{"formula": "CuO", "sg": "P63mc", "case": "at 2.5 GPa", "xc": "r²SCAN", "remark": "doubtful: it includes the strain energy of another functional's geometry", "ΔH relative to P63/mmc [meV per atom]": -126.3}
{"formula": "orthorhombic Au2O3", "sg": "No. 43", "case": "under an applied pressure of 2 GPa", "xc": "PBEsol", "unit cell dimension a [Å]": 10.46, "cell length b [Å]": 12.79, "unit-cell parameter c [Å]": 3.836, "mass per unit volume [g/cm³]": 11.43, "average nearest-neighbor distance [Å]": 1.976, "shortest O nearest-neighbour distance [Å]": 1.957, "measured": "Au2O3 (Fdd2): a = 10.52, b = 12.827, c = 3.838 Å (diffraction, on the paper's own axes); Au2O3 (Fdd2) at ambient pressure: density 11.33 g/cm³"}
{"formula": "Mg2FeV2O8", "sg": "Cmce", "xc": "PBE+U", "unit cell dimension a [Å]": 6.183, "cell length b [Å]": 11.62, "unit-cell parameter c [Å]": 8.441}
{"formula": "MoTe2", "case": "2D sheet, -1.6% in-plane uniaxial strain perpendicular to the shortest lattice vector", "xc": "PBEsol", "average nearest-neighbor distance [Å]": 2.695, "thickness d from the bottommost to the topmost atom [Å]": 3.628, "shortest Mo nearest-neighbour distance [Å]": 2.695, "first-shell Mo bond distance (max.) [Å]": 2.706, "in-plane strain perpendicular to the loading direction [%]": 0.371}
{"formula": "tetragonal Na2PdH4", "sg": "No. 139", "xc": "HSE06@PBE", "calculated smallest direct gap [eV]": 3.454}
{"formula": "Ag2Ga", "sg": "P-62m", "case": "at 3 GPa", "xc": "PBE", "remark": "doubtful", "density of states at the Fermi level [states/eV per atom]": 0.335}
{"formula": "rhombohedral Sb", "case": "-1% biaxial strain parallel to (0001)", "xc": "PET-OMAD-S (machine-learned potential)", "volume per atom [A^3/atom]": 29.5, "measured": "unstrained Sb (R-3m): volume 30.20 Å³/atom (diffraction)"}
{"formula": "tetragonal MgLaInO4", "sg": "No. 107", "xc": "LDA", "remark": "doubtful: it includes the strain energy of another functional's geometry", "E_f [eV atom⁻¹]": -2.63}